GW (G₀W₀@PBE) predicts that TiHfO4 (#30) has a computed bandgap of 5.0 eV. In the lab, TiHfO4 (orthorhombic, Pbcn) shows an optical gap of 3.42 eV (film, annealed, indirect allowed transition, XPS Hf:Ti 0.38:0.62, optical absorption).
PET-OMat-S (machine-learned potential) gives TaVC (#156) a second-order elastic constant C44 of 70.74 GPa, a polycrystalline Poisson's ratio ν (Hill average) of 0.315, a longitudinal sound velocity v_l (polycrystalline) of 5.653 km/s, an isotropic aggregate V_S of 2.939 km/s and a Debye temperature from elastic wave velocities of 422.0 K.
SevenNet-l3i5 (machine-learned potential) gives chalcopyrite MgSiN2 (at p = 2.5 GPa) a volume per atom of 11 Å³/atom.
GGA-PBEsol gives HfZrNb2O8 (#6) (uniaxial strain ε = +0.75% along [001]) (remark: doubtful) an electronic DOS in a window of about ±0.4 eV centered on the Fermi energy of 0.419 states/eV per atom.
GGA-PBEsol predicts that willemite-II Si3N4 (#220) has a static k value of 10. Experimentally, Si3N4 (amorphous) has a static permittivity of 7 (low-frequency).
r²SCAN predicts that TiCr3O6 (#146) has a total magnetic moment per atom of 0.2 μ_B/atom.
optB88-vdW gives a free-standing 2D crystal of InTe (remark: without LO-TO splitting) a maximum zone-center phonon frequency (no LO-TO splitting) of 194 cm^-1.
r²SCAN gives HgZnSb (P4/nmm) (on the lattice of NaZnSb) a ⟨d_NN⟩ of 2.862 Å and an avg. NN distance at the Hg site (9 neighbors) of 3.363 Å.
LDA gives RhCo3Ni4Al8 (#123) (strained +0.75% in shear between [110] and [001]) a ⟨d_NN⟩ of 2.438 Å, a shortest center-to-vertex distance in the Rh coordination polyhedron of 2.530 Å and a maximum distance from Rh to its first-shell neighbors of 2.983 Å.
GFN1-xTB (tight binding) predicts that SnGe (#24) ((001)-plane biaxial strain: -2.4%) has a strain energy of 7.823 meV atom⁻¹ and an avg. in-plane stress (+ = tension) of -1.860 GPa.
MS2 predicts that HfZr4CN4 (#44) has an electronic DOS in a window of about ±0.2 eV centered on the Fermi energy of 0.304 states/eV per atom.
HSE03 predicts that MgGeN2 (#156) ((0001)-plane biaxial strain: +0.5%) has a computed minimum direct band gap of 0.946 eV. When MgGeN2 (Pna21) is measured, the band gap is 4.28 eV (film, optical transmittance).
LDA (VWN) predicts that WSTe (#187) ((0001)-plane biaxial strain: +1.2%) (remark: doubtful: so small a gap may close between the k-points) has a computed bandgap of 0.0 eV.
LDA (VWN) predicts that YHg (#221) (+2% (001) biaxial strain, out-of-plane dimension fixed) has a computed bandgap of 0.0 eV.
RPBE gives Y2Ru3Ni (#166) ((11-20)-plane biaxial strain: +1%) a computed bandgap of 0.0 eV.
GGA-PBEsol gives In7AlN8 (Cm) an E_f of -0.2 eV per atom.
r²SCAN gives CsGeI3 (#127) a volume per atom of 42 Å³/atom. As measured, CsGeI3 (R3m) has a volume of 42.79 Å³/atom (293 K, diffraction).
LDA predicts that BeSiN2 (#187) has an electronic DOS in a window of about ±0.2 eV centered on the Fermi energy of 0.103 states/eV per atom.
GGA-PBE gives VMoN2 (#166) an electronic DOS in a window of about ±0.2 eV centered on the Fermi energy of 0.818 states/eV per atom and a mean carrier speed at the Fermi energy of 3.937 10⁵ m/s.
RPBE gives cubic Ag2O (remark: without LO-TO splitting) a maximum zone-center phonon frequency (no LO-TO splitting) of 477 cm^-1. Experiment gives it a highest zone-centre phonon of 540 cm⁻¹ (powder, 300 K, far-infrared absorption).
PBE+U predicts that Rb5Fe2MnO6 (I-42d) has a volume per atom of 21 Å³/atom.
GGA-PBEsol predicts that La3Si2 (#127) (-2.4% (001) biaxial strain, out-of-plane dimension fixed) has an electronic DOS in a window of about ±0.2 eV centered on the Fermi energy of 1.105 states/eV per atom.
MACE-MPA-0 (machine-learned potential) predicts that In2PAs (#166) has a second-order elastic constant C44 of 37.04 GPa, a polycrystalline Poisson's ratio ν (Hill average) of 0.312, a longitudinal sound velocity v_l (polycrystalline) of 4.207 km/s, an isotropic aggregate V_S of 2.201 km/s and a Debye temperature from elastic wave velocities of 260.7 K.
r²SCAN predicts that CsCl-type CsI has a m.p. of 681.1 K. When CsI (Pm-3m) is measured, the melting point is 621 °C (simple cubic).
rSCAN predicts that Sr2PbTiO6 (P4mm) (remark: doubtful: it includes the strain energy of another functional's geometry) has an E_f of -2.6 eV per atom.
r²SCAN gives NiRu (#123) (remark: without LO-TO splitting) a maximum zone-center phonon frequency (no LO-TO splitting) of 235 cm^-1.
r²SCAN gives InScO3 (#194) ((0001)-plane biaxial strain: -0.5%) a computed minimum direct band gap of 3.065 eV.
rigid-ion Morse (force field) predicts that BaSrTi2O6 (#225) (uniaxial strain ε = +3% along [111]) has a strain energy of 10.31 meV atom⁻¹ and a stress along the uniaxial loading direction (positive for tension) of 8.766 GPa.
rev-vdW-DF2 gives a sheet of TaMoS4 (on the lattice of TaMoSe4) a work function φ of 6.3 eV.
AM05 predicts that Al6N5As (#8) has an electronic DOS in a window of about ±0.4 eV centered on the Fermi energy of 0.029 states/eV per atom.
mBJ predicts that SiGe (#51) (strained +5.4% in shear between [010] and [100]) has a computed bandgap of 0.7 eV. Measurements on Si0.5Ge0.5 (alloy, amorphous) find an optical gap of 1.45 eV (film, hydrogenated a-Si,Ge:H, about 50 at.% Ge, glow discharge, Tauc plot).
optB88-vdW predicts that GeBi3SbTe7 (P3m1) has a hole effective mass (harmonic mean over directions) of 0.097 mₑ.